HfCoZnIn [Imm2] by r²SCAN → cell volume per atom 15.9 Å3/atom
PbZn₄SeTe₄ [R3m] by r²SCAN → cell volume per atom 30.3 Å3/atom
ZnCd₂STe₂ [I-4m2] by LDA → cell volume per atom 27.5 Å3/atom
TlScF6 [R-3] by MACE-MPA-0 (machine-learned potential) (remark: doubtful) → cell volume per atom 18.9 Å3/atom
TaSe₂ [R-3m], -1.5% uniaxial strain along [11-20] by rVV10 → cell volume per atom 23.0 Å3/atom [measured: unstrained TaSe2 (P63/mmc): volume = 21.67 Å³/atom (diffraction)]
AuCuCoSn [P3m1], at 5 GPa by HSEsol → cell volume per atom 15.9 Å3/atom
Cu2Al2SeS3 [C2], -1% uniaxial strain along [010] by SOGGA → cell volume per atom 18.6 Å3/atom
Li₃Tl [Fm-3m], at 3 GPa by AM05 → cell volume per atom 16.7 Å3/atom [measured: Li3Tl (Fm-3m) at ambient pressure: volume = 18.55 Å³/atom (diffraction)]
NbMoSeTe₃ [P3m1], +1.5% biaxial strain in the (0001) plane by r2SCAN+rVV10 → cell volume per atom 25.9 Å3/atom
GaBP2 [P-4m2], at 2 GPa by HSE06 → cell volume per atom 15.4 Å3/atom
CuGaSeTe [I2₁2₁2₁] by PBEsol → cell volume per atom 24.1 Å3/atom
Al₃As₂P [Imm2] by N12 → cell volume per atom 21.4 Å3/atom
Ta₂AlC MAX phase [P6₃/mmc], -1% biaxial strain in the (11-20) plane by r²SCAN → cell volume per atom 14.1 Å3/atom
YCoIn5 [P4/mmm] by PBEsol → cell volume per atom 21.4 Å3/atom
Al₄Pb [I4/m] by mBEEF → cell volume per atom 19.3 Å3/atom
YAgSeS [P3m1], 2 + 2 superlattice by PBEsol → cell volume per atom 23.7 Å3/atom
TiSn [P6/mmm] by TPSS (remark: doubtful) → cell volume per atom 22.3 Å3/atom
NaAgHgSiTe₄ [I-4] by HSE06 → cell volume per atom 33.4 Å3/atom
B₅P₃NSb [R3m] by GFN1-xTB (tight binding) → cell volume per atom 11.8 Å3/atom
CdZn4S2Te3 [R3m], +1.6% biaxial strain in the (10-10) plane by r2SCAN+SOC → cell volume per atom 26.6 Å3/atom
FrRuF6 [R-3] by r²SCAN → cell volume per atom 18.5 Å3/atom
TiNi₅ [Cmmm] by PBEsol → cell volume per atom 11.0 Å3/atom
Ti₂Cd [C2/m] by r²SCAN → cell volume per atom 18.2 Å3/atom [measured: Ti2Cd (I4/mmm): volume = 18.36 Å³/atom (diffraction)]
CdZn₄SeTe₄ [Imm2] by r²SCAN → cell volume per atom 28.6 Å3/atom
HgCd₃O₄ [Pmmm], +3% uniaxial strain along [010] by PBEsol → cell volume per atom 13.3 Å3/atom
beta-HgS, +2% biaxial strain in the (001) plane by optPBE-vdW → cell volume per atom 27.7 Å3/atom [measured: unstrained HgS (F-43m): volume = 25.05 Å³/atom (diffraction)]
TlBiF₄ [P4/mmm] by HSE06 → cell volume per atom 17.9 Å3/atom
Ga₄Al₃PAs₆ [R3m], +3% uniaxial strain along [0001] by HSE06 → cell volume per atom 23.0 Å3/atom
Ti₃Ir₂CoAl₃ [P-62m] by PBEsol → cell volume per atom 14.4 Å3/atom
BaCuSi2P3 [P21/m] by PBEsol → cell volume per atom 20.8 Å3/atom
PdAuAgIn [I-4m2], -1.2% biaxial strain in the (100) plane by PBEsol → cell volume per atom 16.8 Å3/atom
MgPb₃Se₃Te [R3m] by r²SCAN → cell volume per atom 32.2 Å3/atom